Calculated properties

Y$_4$BS$_3$ (Pm$\bar{3}$m) by r2SCAN => formation energy -1.84 eV per atom
Ca$_3$Pd$_4$Ge$_4$ (Immm) by r2SCAN => ratio of the second-greatest to the greatest of the three principal plasma energies 0.88, share of sunlight that a flat surface absorbs 39 %, transmittance of daylight through a film 200 nm thick 0.00 %, plasmonic quality −ε1/ε2 at 555 nm 0.60, reflectance at 555 nm 55 %, contrast of the reflectance between polarisations at 555 nm 50 points
ScPdGa (Pnma) by r2SCAN => density 7.09 g/cm³, energy above competing phases -45 meV/atom, cohesive energy 4.54 eV/atom, states at Fermi level 0.45 per eV per atom
ordered Li$_2$Ge$_{1.5}$Si$_{0.5}$O$_5$ (P1) by r2SCAN => density 3.23 g/cm³, energy above competing phases 17 meV/atom, cohesive energy 5.05 eV/atom; vs lab value: Li2Ge1.5Si0.5O5 (alloy, orthorhombic, Aem2): density = 3.3 g/cm³ (single crystal, directly measured density)
Bi$_3$Se$_2$S$_2$ (C2/m) by r2SCAN => spin polarisation of the current, negative for the minority spin 0.00 %, lowest plasma frequency of any direction 1.45 eV, highest plasma frequency of any direction 4.35 eV, resistivity times mean free path 30.1 10⁻¹⁶ Ω m², resistivity times mean free path, along the best axis 16.2 10⁻¹⁶ Ω m², resistivity times mean free path, along the worst axis 95.5 10⁻¹⁶ Ω m²
Li$_2$TiO$_3$ (C2/m), (10$\bar{1}$) face by r2SCAN => ionization energy 6.25 eV
BaFe(SO$_4$)$_2$ (P$\bar{1}$) by r2SCAN+U (remark: the magnetic order is undecided) => magnetic moment 0.00 μB per atom
BaZn$_2$BeO$_4$ (I$\bar{4}$2m) by DD-r2SCANH with spin-orbit coupling => theoretical band gap 4.22 eV
YCuSi$_2$ (Cmcm), (110) face by r2SCAN => surface energy 1.27 J/m²
ordered CuIn$_{0.5}$Al$_{0.5}$SeS (P1) by r2SCAN => volume 21.3 Å³ per atom
InAlO$_3$ (Pnma), (121) face by r2SCAN => ionization energy 6.86 eV
Hf3SiO8 (C2), (001) surface by r2SCAN => surface energy 1.43 J/m²
CuInTe$_2$ (I$\bar{4}$2d) by r2SCAN, at 300 K with vibrations => volume at 300 K with vibrations by r2SCAN 30.61 Å³ per atom; vs lab value: volume = 29.33 Å³/atom (diffraction)
HgPb2Bi2 (I4/mmm) by r2SCAN+rVV10 => density 9.41 g/cm³, energy above competing phases 120 meV/atom, cohesive energy 2.29 eV/atom, states at Fermi level 0.34 per eV per atom
Al$_2$SnTe (I$\bar{4}$2d), temperature: 600, bands: hse06, doping: 19 by Boltzmann transport with scattering in proportion to the density of states (r2SCAN's bands fitted to HSE06's, with spin-orbit coupling) => Seebeck coefficient with 10¹⁹ electrons per cm³ at 600 K, with scattering in proportion to the density of states -349 μV/K, Seebeck coefficient with 10¹⁹ holes per cm³ at 600 K, with scattering in proportion to the density of states 305 μV/K
Zr$_6$MnBi$_2$ (P$\bar{6}$2m), (10$\bar{1}$0) face by r2SCAN+rVV10 => work function 3.84 eV